According to PBEsol, Fe3Li2O8Te (P6_3mc, #186) (+1.5% equibiaxial strain in (0001)) has a net magnetic moment μ of 0.95 μ_B/atom.
According to SevenNet-l3i5 (machine-learned potential), FeNiRu2Si8 (R3m, #160) has a c44 of 51.94 GPa, a Poisson's ratio (Voigt–Reuss–Hill average) of 0.433, a longitudinal acoustic velocity (polycrystalline average) of 5.727 km/s, a polycrystalline transverse sound velocity of 1.974 km/s and a Debye temperature derived from elastic moduli of 277.8 K.
At the optB88-vdW level, CPtSiSn (P3m1, #156) (constrained to the GeSiCSn lattice) shows a near-Fermi-level density of states (DOS, window half-width ≈ 0.2 eV) of 0.322 states/eV per atom.
According to HSE06, 2H-LiNbS2 (P63/mmc) (-1.2% uniaxial strain along [11-20]) has a calculated minimum direct band gap of 2.155 eV.
At the r2SCAN level, Cr3Si (Pm-3n, #223) shows a calculated Eg of 0.00 eV. In experiments on Cr3Si (Pm-3n), the band gap is 0 eV (A15, metallic, no gap).
At the PBEsol level, ordered Hf0.5Zr0.5N (P-6m2, #187) (ordering with P-6m2 symmetry, 50% of pairs unlike) shows a length of lattice vector a of 3.142 Å, a lattice parameter c of 21.65 Å, a crystal density of 10.68 g cm⁻³ and an average nearest-neighbour interatomic distance of 2.256 Å.
According to SevenNet-0 (machine-learned potential), Os2Si2Th (I4/mmm, #139) (uniaxial [001] strain of +3%) has a volume per atom of 17.8 Å3/atom.
At the PW91 level, O6SnTi2 (C222, #21) (remark: doubtful: it includes the strain energy of another functional's geometry) shows an enthalpy of formation of -2.46 eV atom⁻¹.
According to PBEsol, As2O5 (Fdd2, #43) (-1.2% equibiaxial strain in (100)) (remark: doubtful) has a hole eff. mass (directional harmonic avg.) of 6.707 m_0.
At the PBEsol level, ordered Sn0.0625Ge0.0625Si0.875 (P-42m, #111) shows a bulk modulus B of 87 GPa.
According to revTPSS, NaCl-type BaO (under 2 GPa) has a calculated Eg of 1.91 eV. Measurements on BaO (Fm-3m) at ambient pressure find a band gap of 3.8 eV.
According to PBEsol, Pb6SeTe5 (P-3m1, #164) (uniaxial [11-20] strain of +2%) (remark: doubtful) has a conduction-band effective mass of 0.12 m_0.
According to PBE, Co4GeTi (P-6m2, #187) (under 20 GPa) has a volume strain εV of -8.196 %.
At the PBE level, AlAs3Ga5P3 (Pm, #6) shows a calculated minimum direct band gap of 0.955 eV.
According to AM05, lonsdaleite Ge has a volume per atom of 23.2 Å3/atom. Experiment gives Ge (Fd-3m) a volume of 22.64 Å³/atom (298 K, diffraction).
According to MACE-MPA-0 (machine-learned potential), Cs2MnSnTe4 (Fddd, #70) has a volume per atom of 44.5 Å3/atom. When it is measured, the volume is 41.67 Å³/atom (diffraction).
According to EAM (force field), AgAuCu2 (P3m1, #156) has a volume per atom of 14.8 Å3/atom.
At the r2SCAN level, AlNi4Ti (F-43m, #216) shows a volume per atom of 11.9 Å3/atom.
At the rigid-ion Morse (force field) level, MgO3Si (R32, #155) (uniaxial [1-100] strain of +1.2%) shows a strain energy of 0.927 meV per atom and a uniaxial stress (tension positive) of 2.683 GPa.
According to PBE, CoErKS3 (Cmcm, #63) has a length of lattice vector a of 3.901 Å, a b-axis lattice constant of 14.32 Å and a lattice parameter c of 10.37 Å.
At the PBE level, O3W (Pm-3m, #221) (-0.75% equibiaxial strain in (001)) shows a strain energy of 3.392 meV per atom and a mean in-plane stress σ∥ (positive = tensile) of -5.059 GPa.
At the r2SCAN level, Lu2GaAlS5O (Cm) shows a conduction-band effective mass of 0.37 m_0.
According to Stillinger-Weber (force field), ordered Hg0.5Zn0.5S0.5Te0.5 (R3m, #160) has a bulk modulus B of 69 GPa.
At the PBEsol level, geikielite (MgO3Ti) (R-3, #148) shows an enthalpy of formation of -3.08 eV atom⁻¹. Experiment gives it a formation enthalpy of -1571.8 kJ/mol (298 K).
At the LDA level, PdPtSbSn (P3m1, #156) (constrained to the PdPtSbBi lattice) shows a near-Fermi-level density of states (DOS, window half-width ≈ 0.2 eV) of 0.459 states/eV per atom and a mean Fermi speed of 7.113 10⁵ m/s.
At the PET-MAD-S 1.6 (machine-learned potential) level, γ''-NbNi3 shows a volume per atom of 12.0 Å3/atom. In the lab, NbNi3 (I4/mmm) shows a volume of 12.14 Å³/atom (diffraction).
At the HSE06@PBE level, Li2HfO3 (C2/m) (+3% biaxial strain in the (001) plane) shows a calculated Eg of 5.97 eV.
According to PBEsol, Ba3ZrTi2O9 (P-3m1) (+4.5% shear strain between [0001] and [1-100]) has a calculated minimum direct band gap of 2.179 eV.
According to PBE, Co2FeMn (Pmmm, #47) (constrained to the FeCo2Pt lattice) has a near-Fermi-level density of states (DOS, window half-width ≈ 0.2 eV) of 1.397 states/eV per atom, a mean Fermi speed of 2.214 10⁵ m/s, a spin polarization P close to the Fermi level of -15.42 % and a largest on-site spin moment of 2.985 Bohr magnetons.
At the PET-OMAD-S (machine-learned potential) level, C3NZr4 (Pm-3m, #221) shows a bulk modulus B of 221 GPa.
At the LDA level, 4H-SiC (P63mc) (+2.25% biaxial strain in the (0001) plane, other dimensions held) shows an average nearest-neighbour interatomic distance of 1.895 Å, a shortest C–neighbor distance in the first coordination shell of 1.892 Å and a longest C bond length in the first coordination shell of 1.913 Å.
According to LDA, NTa (P6_3/mmc, #194) (constrained to the TcN lattice) has a near-Fermi-level density of states (DOS, window half-width ≈ 0.2 eV) of 0.240 states/eV per atom and a mean Fermi speed of 5.176 10⁵ m/s.